Calculated properties

Task: estimate the r2SCAN+D3(BJ) result for RbScGeCl6 (P312).
Answer: mean atomic volume 31 A^3/atom

Task: estimate the rev-vdW-DF2 result for rhombohedral boron nitride (under biaxial strain of +0.75% in the (0001) plane).
Answer: mean atomic volume 9 A^3/atom
In the lab, unstrained BN (F-43m) shows a volume of 5.91 Å³/atom (diffraction).

Q: What does PET-OMat-S+D3(BJ) (machine-learned potential) give for Ba2SeH2 (I4/mmm) (under biaxial strain of +1% in the (100) plane)?
A: The mean atomic volume is 24 A^3/atom.

Task: estimate the DFT-PBEsol result for AlSiAs (Cm).
Answer: mean atomic volume 22 A^3/atom